DFT results

Within r²SCANh, ZrCuSiAs-type LaZnAsO is found to have a static k value of 23.0.
A-type lanthanum(III) oxide was studied in r²SCANh, where its static k value equals 25.1. In the lab, it shows a static permittivity of 30 (hexagonal).
defect chalcopyrite zinc gallium telluride (I-4) was studied in HSEsol, where its static k value equals 11.1.
Zn3Ta2O8 (C2/c) was studied in r²SCAN0, where its static k value equals 12.6.
Within B3LYP, mullite-type Al5O6(BO3) is found to have a static k value of 6.8.
monoclinic digallium triselenide was studied in r²SCANh, where its static k value equals 10.0.
Within DFT-r2SCAN, BaIn2Sb4 (Pnma) is found to have a static k value of 34.3.
Rb2Ti6O13 (C2/m) was studied in r²SCANh, where its static k value equals 34.2.
Al4TiO8 (C2/m) was studied in r²SCANh, where its static k value equals 19.2.
Within r²SCANh, Sc4As2O9 (P1) is found to have a static k value of 11.1.
kesterite Ag2ZnGeS4 (I-4) was studied in HSEsol, where its static k value equals 8.4.
Within r²SCANh, K2TeO3 (potassium tellurite) (P-3) is found to have a static k value of 6.5.
columbite-type zinc metavanadate was studied in r²SCAN+U, where its static k value equals 26.9. Experiment gives ZnV2O6 (C2/m) a static permittivity of 14.6 (polycrystal, microwave dielectric measurement).
Within DFT-HSE06, KLi6TaO6 (R-3m) is found to have a static k value of 11.4.
Within DFT-HSE06, Al2Te2O5(TeO3)2 (P1) is found to have a static k value of 7.6.
Within r²SCANh, Ba2CdTeO6 (R-3) is found to have a static k value of 16.7.
PbZrO4 (I41/a) was studied in PBE0, where its static k value equals 83.8.
Zn3TeS2 (Cc) was studied in r²SCANh, where its static k value equals 9.2.
cubic spinel zinc indate was studied in r²SCAN0, where its static k value equals 9.7.
Within r²SCANh, Na2Sb4O7 (C2/c) is found to have a static k value of 14.3.
Ca5VO6 (C2/m) was studied in r²SCAN, with HSE06's ε∞, where its static k value equals 12.6.
Within DFT-r2SCAN, Mg3ZnO4 (I4/mmm) is found to have a static k value of 12.1.
YSnF7 (P21) was studied in r²SCAN0, where its static k value equals 6.0.
Within DFT-r2SCAN, chalcopyrite zinc silicon arsenide is found to have a static k value of 12.6.